Formula & Space group & System & Theory & Result & lab value \\
\hline
L10 AuAg & - & +1% (100) biaxial strain & EAM (force field) & lowest optical-branch frequency at the BZ center (negative for an imaginary mode) 93.54 cm⁻¹ & - \\
LaRhSi3 & I4mm & - & r2SCAN meta-GGA & lowest optical-branch frequency at the BZ center (negative for an imaginary mode) 128.7 cm⁻¹ & - \\
Zr2CoCu & Pm & - & SevenNet-l3i5 (machine-learned potential) & lowest optical-branch frequency at the BZ center (negative for an imaginary mode) 78.87 cm⁻¹ & - \\
parascandolaite (KMgF₃) & - & +0.5% (110) biaxial strain & DFT (PBE) & lowest optical-branch frequency at the BZ center (negative for an imaginary mode) 138.7 cm⁻¹; average high-frequency dielectric constant 2.047; long-wavelength refractive index n∞ averaged over polarisation directions 1.431 & unstrained KMgF3 (Pm-3m): electronic permittivity = 1.85 (single crystal, infrared reflectivity at room temperature), refractive index = 1.404 (powder, at 589 nm, grain immersion) \\